- wurtzite ZnO (P63mc): DFT (PBEsol) volume 11.8 Å³ per atom [experiment: volume = 11.90 Å³/atom (298 K, diffraction)]
- Ag2InGaSeTe3 (P1): HSEsol volume 29.8 Å³ per atom
- ordered ZnS0.5Se0.5 (R3m): DFT (PBEsol) volume 20.7 Å³ per atom
- alpha-ThSi2-type LaSi2 (I41/amd): hybrid DFT (HSE06) volume 21.7 Å³ per atom
- PbSrSO6 (P312): DFT (PBEsol) volume 13.4 Å³ per atom
- Fe2Co (I4/mmm), at 12 GPa: DFT (r2SCAN) volume 10.9 Å³ per atom
- Bi2Ba2O5 (P4/mmm): TM volume 18.0 Å³ per atom
- CuFeN (P4/nmm): hybrid DFT (HSE06) (remark: doubtful) volume 10.9 Å³ per atom
- Sn2AgNi5 (Amm2): DFT (r2SCAN) volume 13.5 Å³ per atom
- Bi2O2Se (I4/mmm): DFT (PBEsol) volume 18.2 Å³ per atom [experiment: volume = 18.49 Å³/atom (diffraction)]
- BiNbBaO6 (P312): DFT (PBEsol) volume 16.4 Å³ per atom
- Mg4BaGe2Si (P4/mmm): DFT (r2SCAN) volume 23.3 Å³ per atom
- KSe (P63/mmc): r2SCAN+D3(BJ) volume 32.9 Å³ per atom
- hexagonal Mg3BN3, +1.5% uniaxial strain along [1-100]: PET-OMat-S (machine-learned potential) volume 12.7 Å³ per atom [experiment: unstrained Mg3BN3 (P63/mmc): volume = 12.46 Å³/atom (diffraction)]
- Sc3SbSe2Te4 (R3m): r2SCAN+D3(BJ) volume 28.7 Å³ per atom
- PbCl4 (I-42m): r2SCAN+D3(BJ) volume 30.8 Å³ per atom [experiment: PbCl4 (C2/c): volume = 30.40 Å³/atom (150 K, diffraction)]